CuBiOTe (P4/nmm) | PBE+D3 | V/N: 19.5 Å³/atom
Ni-Ag-Cu-Al compound NiAgCu2Al2 (P4mm) | SevenNet-0 (machine-learned potential) | V/N: 13.3 Å³/atom
In5P2AsSb2 (R3m) | r2SCAN | V/N: 30.0 Å³/atom
In2CO (P3m1) | SevenNet-0 (machine-learned potential) | V/N: 16.9 Å³/atom
aluminum antimonide AlSb (I-4m2) | PBE | V/N: 30.3 Å³/atom; vs measured: AlSb (F-43m): volume 28.86 Å³/atom (diffraction)
ordered PdGe0.5Si0.5 (Cm) | MACE-MPA-0 (machine-learned potential) | V/N: 15.5 Å³/atom
ordered Ge0.75Sn0.25 (Pmn2_1) | GFN1-xTB (tight binding) | V/N: 26.0 Å³/atom
δ′-NbN (P63/mmc) | r2SCAN | V/N: 10.8 Å³/atom; vs measured: volume 10.55 Å³/atom (diffraction)